Computed values

Calculations on Ru3Zr2Hf [P4/mmm] (-4.5% [001] uniaxial strain) with MACE-MPA-0 (machine-learned potential) yield a lowest zone-center optical phonon frequency (negative if imaginary) of 70.59 1/cm.
Calculations on Ga2BP3 [Imm2] with DFT-LDA yield a calculated smallest direct gap of 1.020 eV.
Calculations on RbAgCl2 [P4/nmm] with DFT (PBEsol) yield a conduction-band effective mass of 0.34 m₀.
With r2SCAN meta-GGA, we obtain for beta-TeO3 (+1.2% isotropic strain within the (0001) plane) a mean atomic volume of 11.7 Å^3/atom. In the lab, unstrained TeO3 (R-3c) shows a volume of 11.27 Å³/atom (diffraction).